DFT results

Task: estimate the WC result for Zr₄CN₃ (P4/mmm).
Answer: volume 12.1 Å³ per atom

Q: What does PBEsol+D3(BJ) give for zinc-blende CdTe (F-43m)?
A: The volume is 33.0 Å³ per atom.
Experiment gives it a volume of 34.01 Å³/atom (diffraction).

Task: estimate the PW91 result for ZrMoC₂ (P6̄m2).
Answer: volume 11.5 Å³ per atom

Q: What does GGA-PBEsol give for wurtzite ZnSe (P63mc)?
A: The volume is 22.4 Å³ per atom.
Experimentally, ZnSe (P63mc) has a volume of 22.39 Å³/atom (diffraction).